First-principles data

compound	space group	system	theory	mean atomic volume [Å³/atom]	observed
AlGaZnO$_{4}$	R3m, #160	-	r2SCAN	10	-
GeSi$_{3}$	C2, #5	biaxial ε$_{∥}$ = -1.5%, (001) plane	PBE	22	-
Sr$_{2}$RuNbO$_{6}$	I4/m, #87	biaxial ε$_{∥}$ = +0.75%, (001) plane	MACE-MPA-0 (machine-learned potential)	13	-
NbWSe$_{4}$	C2/m, #12	-	PBE+D3(BJ)	20	-
SnO$_{2}$	P3$_{2}$21, #154	-	PBE+U	18	SnO2 (P42/mnm): volume = 11.97 Å³/atom (diffraction)
Pd$_{3}$Al	Pm-3m, #221	-	vdW-DF	16	-
Pt$_{3}$Cd$_{3}$In$_{2}$	Pmm2, #25	-1% axial strain in the [010] direction	MACE-MPA-0 (machine-learned potential)	19	-
cubic perovskite CaRuO$_{3}$	-	-	PBEsol	12	CaRuO3 (Pnma): volume = 11.29 Å³/atom (diffraction)
Hg4SSeTe2	#156	+0.8% axial strain in the [0001] direction	r2SCAN	32	-
antiperovskite Ca3PbO	Pm-3m	-	LDA	21	volume = 22.77 Å³/atom (diffraction)
Co2Al5	P63/mmc	-	PBE	14	volume = 13.67 Å³/atom (diffraction)
InGa$_{2}$AlSb$_{4}$	R3m, #160	biaxial ε$_{∥}$ = +2%, (11-20) plane	PET-OMAD-S (machine-learned potential)	31	-
WMoS$_{3}$Se	Cm, #8	-	PBE+D3(BJ)	18	-
SnSi$_{2}$CGe$_{2}$	P3m1, #156	-	r2SCAN+SOC	19	-
Pt2AgCu	Fm-3m	-	PBEsol	15	-
clinopyroxene MgGeO$_{3}$	-	+1.5% axial strain in the [001] direction	rigid-ion Morse (force field)	12	unstrained MgGeO3 (C2/c): volume = 10.88 Å³/atom (293 K, diffraction)